First-principles data

1. K3Cu3P2 (space group R-3m, rhombohedral): HSE06 calculated band gap 2.09 eV
2. La2O2Te (space group I4/mmm, tetragonal), start: r²SCAN: GW (G0W0 from r²SCAN) calculated band gap 3.35 eV
3. Li2BaSrBi2 (space group P-3m1, trigonal): HSE06 calculated band gap 0.97 eV
4. NaLi2BN2 (space group I4/mmm): PBEsol calculated band gap 2.19 eV
5. CaCuAs (space group P6_3/mmc, hexagonal): HSE06 calculated band gap 0.64 eV
6. Li2GeO3 (space group Cmc2_1, orthorhombic): evGW0 calculated band gap 7.49 eV; vs measured: optical gap = 6.0 eV
7. MgAl3Te4I (space group P-3m1): HSE06 calculated band gap 1.17 eV
8. TlScOF2 (space group P4/mmm, tetragonal): HSE06 calculated band gap 3.09 eV
9. KNa2TaS4 (space group P-42_1c, tetragonal): r²SCAN+rVV10 calculated band gap 2.72 eV
10. KC8 (space group Fmmm, orthorhombic): r2SCAN calculated band gap 0.00 eV; vs measured: KC8 (Fddd): band gap = 0 eV (a metal, no gap)
11. Na2SnO2 (space group P2_1/c, monoclinic): HSE06 calculated band gap 2.41 eV
12. LiCrS2 (space group I4_1/amd, tetragonal): HSE06 calculated band gap 1.64 eV
13. YHS (space group P-6m2): HSE06 calculated band gap 2.47 eV
14. LuBiTe3 (space group R3m, rhombohedral): HSE06 calculated band gap 1.46 eV
15. CsHI2 (space group I4/mcm, tetragonal): DD-r²SCANH with spin-orbit coupling calculated band gap 5.56 eV
16. Hg2HfCl6 (space group P-1): HSE06+D3 calculated band gap 3.64 eV